Simulation summary

With PET-OMat-S (machine-learned potential), we obtain for Ru9Al in P-6m2 (-0.5% biaxial strain in the (11-20) plane) a volume per atom of 13.7 Å3/atom.
Calculations on Ba4MnCuSi6 in Fmm2 with hybrid DFT (HSE06) (remark: not the ground state) yield a volume per atom of 26.1 Å3/atom.
With DFT (LDA), we obtain for Li4HF3 in Pm-3m ([111] axis strained uniaxially by +1.5%) a volume per atom of 7.8 Å3/atom.
Calculations on Zn6CdSe7 in R3m with DFT (PBEsol) yield a volume per atom of 23.1 Å3/atom.
With hybrid DFT (HSE06), we obtain for Cu5Co3Ti8 in P4mm (remark: doubtful) a volume per atom of 14.3 Å3/atom.
With MS0, we obtain for SnHgAg2S3Se in Cm a volume per atom of 25.5 Å3/atom.
With PET-MAD-S 1.6 (machine-learned potential), we obtain for V4WC5 in P3m1 a volume per atom of 10.5 Å3/atom.
With TPSS, we obtain for BePb3S4 in P-43m a volume per atom of 29.3 Å3/atom.
Calculations on ZnSiO3 in R-3c with DFT (PBEsol) yield a volume per atom of 8.4 Å3/atom. In the lab, ZnSiO3 (C2/c) shows a volume of 11.05 Å³/atom (diffraction).
With r2SCAN+D3(BJ), we obtain for C2H6N4Se2 in P21/c (at 4.5 GPa) a volume per atom of 9.6 Å3/atom.
With DFT (r2SCAN), we obtain for Pb4SnSe2Te3 in R3m a volume per atom of 32.1 Å3/atom.
Calculations on MnTe in F-43m (-1.5% biaxial strain in the (111) plane) with DFT (PBEsol) yield a volume per atom of 29.9 Å3/atom. Measurements on unstrained MnTe (P63/mmc) find a volume of 25.25 Å³/atom (diffraction).
With SevenNet-l3i5 (machine-learned potential), we obtain for Ga2Co4Y2La in C2/m a volume per atom of 18.3 Å3/atom.
Calculations on C5H4P2O3Se2 in P-1 (under 2 GPa) with rVV10 yield a volume per atom of 13.1 Å3/atom.
Calculations on Al3Co3Nb2TaLi3 in P1 with DFT (r2SCAN) yield a volume per atom of 13.4 Å3/atom.
With DFT (LDA), we obtain for Al3Au3Zr2Sc in Amm2 (under biaxial strain of +2% in the (001) plane) a volume per atom of 18.1 Å3/atom.
With DFT (r2SCAN), we obtain for MgGeAl2In2Se8 in Cm a volume per atom of 24.4 Å3/atom.
With SevenNet-l3i5 (machine-learned potential), we obtain for hexagonal close-packed Lu ([11-20] axis strained uniaxially by +0.75%) a volume per atom of 29.6 Å3/atom. Measurements on unstrained Lu (P63/mmc) find a volume of 29.69 Å³/atom (diffraction).
Calculations on NbYSe4 in I41/a (under 6 GPa) with SevenNet-l3i5 (machine-learned potential) (remark: doubtful: it relaxed to a cell whose proportions differ from the given one's by over 8%) yield a volume per atom of 23.2 Å3/atom.
Calculations on TaS2 in R-3m with rev-vdW-DF2 yield a volume per atom of 19.6 Å3/atom. Experimentally, TaS2 (Fmm2) has a volume of 35.06 Å³/atom (diffraction).
Calculations on V6RhGa in Pm-3 (-0.75% biaxial strain in the (110) plane) with DFT (r2SCAN) yield a volume per atom of 13.3 Å3/atom.
Calculations on Ta2N in P-31m (under biaxial strain of -0.75% in the (0001) plane) with DFT (PBEsol) yield a volume per atom of 13.0 Å3/atom.
Calculations on Ag3Hg2F7 in I4/mmm (at 16 GPa) with DFT (r2SCAN) yield a volume per atom of 13.2 Å3/atom.
Calculations on MgBaAsO4F in C2/c with DFT (r2SCAN) yield a volume per atom of 14.1 Å3/atom.
With hybrid DFT (HSE06), we obtain for Sn2Mg2SbPAs2 in P1 a volume per atom of 28.4 Å3/atom.
Calculations on Pd7Mn3 in C2/m (collinear AFM, moments changing sign from one (010) plane to the next) with DFT (PBEsol) yield a volume per atom of 14.3 Å3/atom.
With PET-OMat-S (machine-learned potential), we obtain for Li4Au5 in I4/mmm a volume per atom of 16.7 Å3/atom.
Calculations on Nb3TaAs2N2 in Cm with DFT (PBEsol) yield a volume per atom of 13.8 Å3/atom.
Calculations on TiHfMg4O8 in P-1 with DFT (PBEsol) yield a volume per atom of 12.1 Å3/atom.
Calculations on Al5N2As3 in R3m with DFT (r2SCAN) yield a volume per atom of 17.4 Å3/atom.
With WC, we obtain for CsCl-type SnTe a volume per atom of 27.7 Å3/atom. In the lab, SnTe (Fm-3m) shows a volume of 31.11 Å³/atom (diffraction).
With DFT (PBEsol), we obtain for Pb2NaRbSb2 in P3m1 a volume per atom of 35.7 Å3/atom.